{"formula": "Al5NiCo2", "sg": "I4mm", "xc": "SevenNet-0 (machine-learned potential)", "volume [Å³ per atom]": 12.6}
{"formula": "CdK2Rb2P2", "sg": "R-3m", "xc": "HSE06", "volume [Å³ per atom]": 38.7}
{"formula": "Rb2WBr6", "sg": "Fm-3m", "experiment": "volume = 32.06 Å³/atom (diffraction)", "xc": "PET-MAD-S 1.6 (machine-learned potential)", "volume [Å³ per atom]": 31.8}
{"formula": "LaHBr2", "sg": "P63/mmc", "xc": "rev-vdW-DF2", "volume [Å³ per atom]": 25.2}